Computed values

Q: What does DFT (PBE) give for cubic PbTiO3 [Pm-3m] (started as Pm-3m)?
A: The K_0 is 173 GPa.
Experiment gives PbTiO3 (tetragonal perovskite, P4mm) a bulk modulus of 82.4 GPa (Birch-Murnaghan fit, K0' assumed 4.0, X-ray diffraction compression).

Q: What does MACE-MPA-0 (machine-learned potential) give for Ga₆NP₃Sb₂ [P3m1, trigonal]?
A: The K_0 is 63 GPa.

Q: What does DFT-LDA give for B1 yttrium antimonide?
A: The K_0 is 69 GPa.
Experiment gives it a bulk modulus of 58 GPa (synchrotron powder X-ray diffraction under pressure).

Task: estimate the DFT (PBEsol) result for ordered Sn₀.₂₅Si₀.₇₅ [P3m1, trigonal].
Answer: K_0 74 GPa

Q: What does DFT (PBE) give for Be₂Zn₃Se₂Te₃ [R3m, rhombohedral]?
A: The K_0 is 52 GPa.

Q: What does PET-OMat-S+D3(BJ) (machine-learned potential) give for ordered In₀.₄Ga₀.₆P [R3m, rhombohedral]?
A: The K_0 is 73 GPa.

Q: What does PET-OMAD-S (machine-learned potential) give for LiRhAl₂ [Fm3̄m, cubic]?
A: The K_0 is 116 GPa.

Task: estimate the SevenNet-l3i5 (machine-learned potential) result for Mn₂Fe₄HgGe [R3̄m, rhombohedral] (remark: not the ground state; doubtful: it relaxed to a cell whose proportions differ from the given one's by over 8%).
Answer: K_0 160 GPa

Q: What does DFT (PBE) give for ordered AlAs₀.₅Sb₀.₅ [P4̄m2, tetragonal]?
A: The K_0 is 57 GPa.

Task: estimate the SevenNet-0 (machine-learned potential) result for rock-salt hafnium monocarbide.
Answer: K_0 257 GPa
Measurements on it find a bulk modulus of 243 GPa (rock salt, single crystal, from measured single-crystal elastic constants).

Q: What does MACE-MPA-0 (machine-learned potential) give for lanthanum bismuthide (LaBi) [Fm3̄m, cubic] (on the lattice of LaSb)?
A: The K_0 is 54 GPa.
Measurements on LaBi (rock salt (B1), Fm-3m) find a bulk modulus of 52 GPa (powder, high-pressure synchrotron XRD).

Task: estimate the PET-OMat-S (machine-learned potential) result for ordered Sn₀.₁Ge₀.₉ [Imm2, orthorhombic].
Answer: K_0 53 GPa